First-principles data

| compound | symmetry | system | functional | V/N [Å³ per atom] | expt. |
|---|---|---|---|---|---|
| ordered Sn₀.₅Ge₀.₅ | No. 186 | - | r²SCAN | 29 | - |
| ordered Ta₀.₂₅Nb₀.₇₅As | No. 8 | - | GGA-PBEsol | 17 | - |
| ordered ZrSi₁.₅Ge₁.₅C | No. 160 | - | r²SCAN | 18 | - |
| wurtzite BeO | No. 186 | -3.6% uniaxial strain along [1-100] | GGA-PBEsol | 7 | unstrained BeO (P63mc): volume 6.90 Å³/atom (diffraction) |
| Co₂B | No. 70 | spins ferromagnetic | GGA-PBEsol | 8 | Co2B (I4/mcm): volume 8.85 Å³/atom (diffraction) |
| SrIn₂O₄ | No. 40 | +1.5% biaxial strain in the (001) plane | r²SCAN | 18 | unstrained SrIn2O4 (Pnma): volume 13.10 Å³/atom (diffraction) |
| C₂H₆ISb | No. 61 | - | r²SCAN+D3(BJ) | 15 | - |
| ordered CuIn₀.₅Ga₀.₅S₂ | No. 121 | at 6 GPa | r²SCAN | 19 | - |